Crystal; Symmetry; Case; Method; Result; measured
LiCaBi intermetallic; Pnma, #62; -; HSE06; "calculated least direct gap 1.04 eV; calculated band gap with spin-orbit coupling 0.47 eV"; -
nickel gallium silicide (Ni6GaSi); Fm-3m, #225; -; r2SCAN; "largest atomic moment 0.26 μB; magnetisation 0.17 T; size of the spin polarisation at Fermi level 70 %; lead of parallel spins over the best other order 10 meV per magnetic atom"; -
zirconium bismuth oxide (Zr3BiO); Cmcm, #63; -; r2SCAN; energy of formation -1.26 eV/atom; -
Y15VO16(O2)8; Cm; (010) surface; r2SCAN; surface energy 1.30 J/m2; -
ScIn15Te8Se16; Cm, #8; -; HSEsol; "calculated band gap with spin-orbit coupling 2.06 eV; density 4.94 g/cm³; energy above competing phases 32 meV/atom"; -
Y12Co5Hg intermetallic; Immm, #71; -; r2SCAN; net moment 0.00 μB/atom; -
CuPdAsSe2; Cmc21; -; r2SCAN; volume 19.6 Å³/atom; -
SrInBi intermetallic; Pnma, #62; -; HSE06 with spin-orbit coupling; calculated band gap 0.00 eV; -
cadmium zinc oxide (Cd5ZnO6); P31m, #157; (10-10) slab; r2SCAN; surface energy 0.96 J/m2; -
CuBe4Al intermetallic; F-43m, #216; -; RPA on RPBE's orbitals, for r2SCAN's lowest face; surface energy by the RPA 1.63 J/m²; -
ordered Mg0.5Zn0.5O; Pna2_1, #33; (320) slab; r2SCAN+rVV10; surface energy 1.52 J/m2; -
CsCl-type SrTe; -; -; HSE06; calculated band gap 1.06 eV; SrTe (Fm-3m): smallest direct gap = 3.6 eV (optical spectroscopy)